VCrMn4Co6B6 [Pmm2] / r2SCAN / net spin moment 1.1 μ_B/atom
NbPdS₃ [#162] / r2SCAN+rVV10 / heat of formation -0.8 eV/atom
Y4CoPd3Sb4 [P-43m], (110) surface / r2SCAN+rVV10 / specific surface energy 1.4 J/m²
Cr₂NbO₆ [#7] / r2SCAN+U (remark: the magnetic order is undecided) / net spin moment 0.6 μ_B/atom
ordered Sc₀.₇₅Al₀.₂₅N [#186] / r2SCAN / calculated energy gap 1.8 eV
MgCr(CO3)2 [C2] / r2SCAN+U+rVV10 / crystallographic density D_x 3.38 g cm⁻³ / energy relative to competing phases 76 meV/atom
FeAlSi [Fdd2] / PBEsol+DMFT at 600 K with a fixed double counting, paramagnetic / calculated paramagnetic-phase band gap from dynamical mean-field theory 0.0 eV / correlation-induced mass enhancement calculated with DMFT 1.76 / γ per formula unit (DMFT) 13.9 mJ/(mol K²) / maximum DMFT instantaneous local moment √⟨m_z²⟩ 1.72 Bohr magnetons / largest long-lived local moment along one axis in paramagnetic DMFT 0.55 Bohr magnetons
Ni3Bi2S2 [P1] / r2SCAN+rVV10 / crystallographic density D_x 8.40 g cm⁻³ / E_coh 3.87 eV/atom / electronic DOS g(E_F) 0.443 per eV per atom [lab value: Ni3Bi2S2 (parkerite, Pmc21): density 8.4 g/cm³]
Mn₃Pd [#194] / LDA / stabilisation energy of non-collinear magnetic order with respect to the lowest-energy collinear order 45.4 meV per magnetic atom / energy lowering due to spin noncollinearity with the structure frozen 55.1 meV per magnetic atom / stabilisation energy of non-coplanar magnetic order with respect to the lowest-energy planar or collinear order 0.0 meV per magnetic atom / energy lowering from the trial's own spin structure to the most stable one found, whether collinear or non-collinear 45.4 meV per magnetic atom / angle between the closest noncollinear magnetic moments 120 degrees / net moment per magnetic atom from an unconstrained noncollinear calculation 0.00 Bohr magnetons
Fe₂HfSe₄ [#164] / r2SCAN+rVV10 / volume 23 Å3/atom
HfMnCo₂B₂ [#191] / r2SCAN / crystallographic density D_x 9.94 g cm⁻³ / energy relative to competing phases 176 meV/atom / E_coh 5.67 eV/atom / electronic DOS g(E_F) 0.33 per eV per atom
AgBS₂ [#122] / r2SCAN / net spin moment 0.0 μ_B/atom
ordered Zn₃Sb₀.₅As₁.₅ [#206] / HSE06+D3 / calculated minimum direct energy gap 0.52 eV / crystallographic density D_x 5.89 g cm⁻³ / energy relative to competing phases 58 meV/atom
Na₃AlRu₂Si₂O₁₂ [#142] / r2SCAN / net spin moment 0.0 μ_B/atom
MnTe₂O₅ [#133] / r2SCAN+U / E(lowest collinear) − E(spin spiral) 0.0 meV per magnetic atom / proportion of the spin-twist energy penalty cancelled by competing interactions 20 % / canting angle from collinear alignment of the spin spiral's closest spins that rotate relative to each other 0.00 degrees / twist rate of the spin spiral 0 ° per nm
K4Ti2ZnAs4 [P-42m] / r2SCAN / bulk modulus K 29 GPa
SiB2CS2 [R-3m] / r2SCAN+rVV10 / crystallographic density D_x 2.73 g cm⁻³ / energy relative to competing phases 55 meV/atom / E_coh 5.61 eV/atom
MnNb6O4 [P4/mmm] / PBEsol / heat of formation -1.5 eV/atom
LaAlZrO5 [C2] / r2SCAN / volume 11 Å3/atom
SrMg₃In [#71], without spin polarization / r2SCAN / volume 27 Å3/atom
LiAlHO [#6] / r2SCAN+rVV10 / volume 12 Å3/atom
CuGaAs₂Se₂ [#8] / r2SCAN / heat of formation -0.3 eV/atom
BiSbSe₄ [#12] / r2SCAN+rVV10 / volume 28 Å3/atom
Ag₂CdO₄ [#88] / HSE06 / calculated minimum direct energy gap 2.16 eV / calculated band gap in the presence of spin-orbit coupling 2.15 eV
SrTaSO₇ [#41] / r2SCAN / heat of formation -2.5 eV/atom
SiO₂ [#12], without spin polarization / r2SCAN+rVV10 / rigidity modulus 27.3 GPa / Young's modulus E 64.6 GPa [lab value: SiO2 (amorphous, fused quartz): Young's modulus 70 GPa; SiO2 (amorphous, fused silica): shear modulus 32 GPa]
CoCrMoO4 [Imma] / r2SCAN+U / largest atomic magnetic moment 2.49 Bohr magnetons / J_s 0.00 T / lowest energy among non-FM spin configurations, referenced to FM -118 meV per magnetic atom
YWN₃ [#161] / r2SCAN / heat of formation -1.2 eV/atom
BC8N [Cc] / r2SCAN / bulk modulus K 142 GPa
Cr₂Mo₃N₆ [#8] / a test of r2SCAN's magnetic order (no splitting calculated) (remark: not an altermagnet, but too close in energy to one to be ranked) / average altermagnetic spin splitting (HSE06) 0.000 eV
FeWCl₆ [#162] / r2SCAN+U+rVV10 / heat of formation -1.1 eV/atom
CuAl2-type Fe₂B / r2SCAN / bulk modulus K 240 GPa [lab value: bulk modulus 235 GPa (powder, X-ray diffraction in a diamond anvil cell)]